With PBE+D3(BJ), we obtain for hexagonal ScPSe2Te2 (space group P-6m2) a density of states within about 0.2 eV of the Fermi energy of 0.654 states/eV per atom.
Calculations on LuYOsMg (space group F-43m) with DFT (r2SCAN) yield a density of states within about 0.2 eV of the Fermi energy of 0.583 states/eV per atom and an average band velocity magnitude at E_F of 4.608 10⁵ m/s.
Calculations on MoNb2N3 (space group P-3m1) with LAK yield a density of states within about 0.2 eV of the Fermi energy of 0.527 states/eV per atom.
Calculations on hexagonal Pt6GeSi2 (space group P-62m) (-1% biaxial strain parallel to (0001)) with AM05 yield a density of states within about 0.2 eV of the Fermi energy of 0.232 states/eV per atom.
With rSCAN, we obtain for tetragonal TiMoRu3Ni3 (space group P4mm) a density of states within about 0.2 eV of the Fermi energy of 0.725 states/eV per atom.
With DFT (PBE), we obtain for tetragonal Fe3Rh2Co3Ga2 (space group P4mm) a density of states within about 0.2 eV of the Fermi energy of 0.526 states/eV per atom, a near-E_F spin polarization of -38.40 % and a maximum spin magnetic moment on a single atom of 2.977 μ_B.
With DFT-LDA, we obtain for Ta2NbCN2 (space group Pm) a density of states within about 0.2 eV of the Fermi energy of 0.227 states/eV per atom.
With DFT (PBE), we obtain for tetragonal BaMnSb2 (space group I4/mmm) (remark: not the ground state) a density of states within about 0.2 eV of the Fermi energy of 0.765 states/eV per atom, a near-E_F spin polarization of -21.08 % and a maximum spin magnetic moment on a single atom of 3.858 μ_B. Experiment gives it an ordered moment of 3.95 μB (for Mn, at 4 K, by neutron diffraction, on a single crystal).
Calculations on cubic LiMgPdHg (space group F-43m) with DFT (r2SCAN) yield a density of states within about 0.2 eV of the Fermi energy of 0.335 states/eV per atom and an average band velocity magnitude at E_F of 10.05 10⁵ m/s.
Calculations on orthorhombic Y2Re4SiGeC2 (space group Amm2) (+1.6% biaxial strain parallel to (001)) with DFT (PBEsol) yield a density of states within about 0.2 eV of the Fermi energy of 0.490 states/eV per atom, a ΔE vs. the undeformed cell of 7.933 meV atom⁻¹ and a mean biaxial stress (tension positive) of 5.077 GPa.
Calculations on orthorhombic HfTa2NbN4 (space group Cmmm) (under 1.5 GPa pressure) with DFT (PBE) yield a density of states within about 0.2 eV of the Fermi energy of 0.383 states/eV per atom.
Calculations on Ge with DFT (PBE) yield a density of states within about 0.2 eV of the Fermi energy of 0.029 states/eV per atom.